Calculated properties

formula, space group, functional, result, lab value
YAgTe₂, P2₁/c, r²SCAN+rVV10, m*_DOS (electrons) 1.3 m0; electron effective density of states (Nc) at 300 K 3.6e+19 cm⁻³; energy of the next conduction band above the lowest one 0.01 eV; hole effective mass 0.37 m0; density-of-states mass md* for holes 0.43 m0; Nv at 300 K 7.2e+18 cm⁻³, -
ordered Ta₁.₅Nb₁.₅B₂, Amm2, DFT (r2SCAN), Ta 5d PDOS per atom integrated over occupied states 3.9; occupied Ta 5d band centre relative to EF -2.73 eV; Nb 4d PDOS per atom integrated over occupied states 4.2; occupied Nb 4d band centre relative to EF -2.42 eV; B 2p PDOS per atom integrated over occupied states 2.6; occupied B 2p band centre relative to EF -3.53 eV, -
La₃Rh₇Ge₂, R-3m, DFT (r2SCAN), distance between the nearest rhodium and germanium atoms 2.47 Å; distance between nearest rhodium atoms 2.71 Å; distance between the nearest lanthanum and rhodium atoms 3.20 Å; distance between the nearest lanthanum and germanium atoms 3.22 Å, -
Fr2NaRuF6, Fm-3m, DFT (r2SCAN), net magnetic moment μ 0.10 μB per atom, -
BiSb₃Te₆, Cm, GW (G0W0@r²SCAN), calculated bandgap energy 0.54 eV, "BiSb3Te6 (alloy, R-3m): band gap 0.17 eV (FTIR absorption edge)"
La₃Au₄Ga₂, C2/m, DFT (r2SCAN), optical absorption per unit volume of a small spherical particle in water between 400 and 700 nm 25 μm²/μm³; optical absorption per unit volume of a small spherical particle in water between 700 and 1350 nm 5.4 μm²/μm³, -
Cu₂CrTi₃(PO₄)₆, P1, r²SCAN+U, partial DOS of Cu 3d states at EF per eV and Cu atom 4.22; partial DOS of Cr 3d states at EF per eV and Cr atom 0.047; partial DOS of Ti 3d states at EF per eV and Ti atom 0.039; partial DOS of P 3p states at EF per eV and P atom 0.012; partial DOS of O 2p states at EF per eV and O atom 0.065, -
Fe5Al4Si, P4/mmm, DFT (r2SCAN), enthalpy of formation -0.22 eV atom⁻¹, -
CsPuSe₂, R-3m, r²SCAN+rVV10 shifted to the HSE06 gap, "ordinary refractive index at 589 nm 2.61; n (E ∥ c, λ = 589 nm) 2.24", -
Ti₃VC₂, Imma, DFT (r2SCAN), 44 component of the elastic stiffness tensor in Voigt notation 88.5 GPa; 55 component of the elastic stiffness tensor in Voigt notation 117 GPa; 66 component of the elastic stiffness tensor in Voigt notation 112 GPa, -
V3Ni5, Cmmm, DFT (r2SCAN), mean V Bader volume 9.8 Å^3; mean Ni Bader volume 12.2 Å^3, -
Tl2Np2PuS6, C2/m, r²SCAN+rVV10, "intraband plasma frequency 0.74 eV; rms Fermi velocity ⟨v_F²⟩^(1/2) 1.60 ×10⁵ m/s; resistivity–mean free path product (ρλ) 156 ×10⁻¹⁶ Ω m²; ħω_p,min 0.02 eV; ħω_p (max) 0.97 eV; product of bulk resistivity and mean free path (ρ0λ) along the optimal axis 93.3 ×10⁻¹⁶ Ω m²", -
LaIrPN, P4/nmm, DFT (r2SCAN), "intraband plasma frequency 2.08 eV; rms Fermi velocity ⟨v_F²⟩^(1/2) 3.56 ×10⁵ m/s; resistivity–mean free path product (ρλ) 42.7 ×10⁻¹⁶ Ω m²; ħω_p,min 1.68 eV; ħω_p (max) 2.71 eV; product of bulk resistivity and mean free path (ρ0λ) along the optimal axis 27.5 ×10⁻¹⁶ Ω m²", -
Ca₂Rh₄ZnSb₃, P-4m2, DFT (r2SCAN), mean atomic volume 20.2 Å^3/atom, -
Np2H4S, R-3m, DFT (r2SCAN), Np 6d PDOS per atom integrated over occupied states 2.1; centroid of the occupied Np 6d PDOS (E_VBM = 0) -4.21 eV; Np 5f PDOS per atom integrated over occupied states 4.2; centroid of the occupied Np 5f PDOS (E_VBM = 0) -0.54 eV; H 1s PDOS per atom integrated over occupied states 1.0; centroid of the occupied H 1s PDOS (E_VBM = 0) -4.06 eV, -
Rb₂TiHF₇, P2₁/m, DFT (r2SCAN), m*_DOS (electrons) 45 m0; electron effective density of states (Nc) at 300 K 7.5e+21 cm⁻³; energy of the next conduction band above the lowest one 0.00 eV; hole effective mass 32 m0; density-of-states mass md* for holes 26 m0; Nv at 300 K 3.4e+21 cm⁻³, -